Simulation summary

## In$_2$Se$_3$ (No. 4), temperature: 600, bands: hse06, carriers: electrons, doping: 19
strained cells' stresses (r²SCAN+rVV10) results
longitudinal elastic constant c$_l$ (input to AMSET): 54 GPa

## CuNi2O4 (Fd-3m)
DFT-r2SCAN results
net spin moment: 0.14 μB/atom

## V$_2$H (No. 21)
DFT-PBEsol results
bulk modulus B: 201 GPa
observed: VH0.5 (alloy): bulk modulus 193.5 GPa (298 K, DAC XRD compression)

## Ba$_3$AuSn$_{22}$ (No. 160)
DFT-r2SCAN results
V/N: 35.3 Å³/atom

## layered LiNbO$_2$
G₀W₀@r²SCAN (with r²SCAN's spin-orbit coupling added) results
computed min. direct gap (G0W0, incl. SOC): 2.39 eV
computed offset of the smallest direct gap above the band gap in G0W0 with SOC: 0.00 eV

## MgZnIn4Ge2N8 (Pm), gap: own, wavelength: 589, thickness: 500
r²SCAN with independent particles and r²SCANh's gap, where absorption reaches 1 per μm results
E(α = 1 μm⁻¹): 1.89 eV

## ordered Cd$_{0.5}$Zn$_{0.5}$S$_2$ (10$\bar{2}$) surface (No. 14)
DFT-r2SCAN results
surface formation energy: 0.40 J/m²

## MgTi$_3$N$_4$ (No. 139)
DFT-r2SCAN results
photon-energy span of the hyperbolic band: 0.20 eV
CIE 1976 a,b chroma: 7
CIE L*: 53
redness (a*): 6
b*: -5
lowest of the three principal plasma energies: 3.65 eV

## ZnFeGaO$_4$ (No. 74), temperature: 300
r²SCAN+U results
4-phonon to total scattering rate ratio τ$_{4ph}$⁻¹/τ$_{tot}$⁻¹ for heat-carrying modes (phonon BTE, r2SCAN+U, 300 K): 4.4 %
MFP above which phonons contribute half of κ$_L$ at 300 K from the Boltzmann transport equation with r²SCAN+U: 163.2 nm

## Sr2Mn2OSe2F2 (I4/mmm)
Boltzmann equation in the hybrid HSE06 results
ratio of coherences' conductivity κ$_C$ to total lattice thermal conductivity at 300 K (Boltzmann equation, HSE06): 14.16 %
mean phonon Γ/ω (HSE06, 300 K): 5.2 %

## GeO$_2$ (No. 31), temperature: 300
DFT-HSE06 results
lattice thermal conductivity along the most conductive direction at 300 K from the Boltzmann transport equation with HSE06: 43.42 W/(m·K)
Tr(κ$_L$)/3 of the isotope-pure crystal at 300 K from the phonon Boltzmann equation with HSE06: 27.52 W/(m·K)
fractional four-phonon scattering rate Γ$_4$/Γ$_{tot}$ of heat-carrying phonons at 300 K from the HSE06 Boltzmann transport equation (BTE): 2.4 %
Λ$_{50}$ at 300 K (phonon BTE, HSE06): 77.9 nm
lattice contribution to the a-axis thermal conductivity at 300 K (HSE06 + BTE): 43.42 W/(m·K)
phononic thermal conductivity κ$_{ph}$ parallel to the crystallographic b axis at 300 K from the BTE at the HSE06 level: 14.13 W/(m·K)
observed: GeO2 (P42/mnm): thermal conductivity 52.9 W/(m K) (film, 1100 nm, along c, 300 K, time-domain thermoreflectance)

## Al3Si10P3 (Pmm2), carriers: holes
PBEsol, with the gap widened to HSE06's results
electronic part of the relative permittivity after widening the bandgap to that of HSE06: 10.1
static relative permittivity ε$_r$ with the bandgap opened to match HSE06: 11.0

## AgInTeSe (No. 33)
r²SCAN+rVV10 results
shear elastic modulus: 13 GPa
E-modulus: 36 GPa

## In(TeO3)Br (Pnma)
r²SCAN+rVV10 results
bulk modulus B: 45 GPa

## TlScTe2 (R-3m), temperature: 300
DFT-r2SCAN results
c-axis phonon thermal conductivity κ$_{ph}$ at T = 300 K (Boltzmann transport equation, r²SCAN meta-GGA): 0.90 W/(m·K)

## Sr$_3$SnSe$_2$S$_2$ (No. 8)
r²SCAN+rVV10 results
enthalpy of formation: -1.94 eV atom⁻¹